First-principles data

formula, space group, theory, V/N [Å3/atom], measured
Pt₅Al, Cmmm, r2SCAN, 14.9, -
BaMgF₄, Cmcm, PBEsol, 14.2, "BaMgF4 (Cmc21): volume = 14.53 Å³/atom (250 K, diffraction)"
PtNiSi₂, P2₁/m, r2SCAN, 13.5, -
CdPbHg₆Se₈, Pm, SevenNet-0+D3(BJ) (machine-learned potential), 30.5, -
CsRbV2N4, F-43m, PBEsol, 17.5, -
BaMg₂Ge₂, I4/mmm, PET-OMat-S (machine-learned potential), 25.2, volume = 24.71 Å³/atom (diffraction)
Mg2VBr6, C2/m, r2SCAN+D3(BJ), 26.1, -
Nb₂Co₃Ir₃, Fmmm, BEEF-vdW, 13.8, -
Ti₂V₃Si₄, P2₁/c, PBEsol, 13.5, -
Cs₂CdTe₂, Ibam, r2SCAN, 46.5, -
AlIn₂GaPAs₃, Cm, r2SCAN, 24.9, -
ZnSe, C2, r2SCAN+D3(BJ), 20.2, ZnSe (F-43m): volume = 22.55 Å³/atom (diffraction)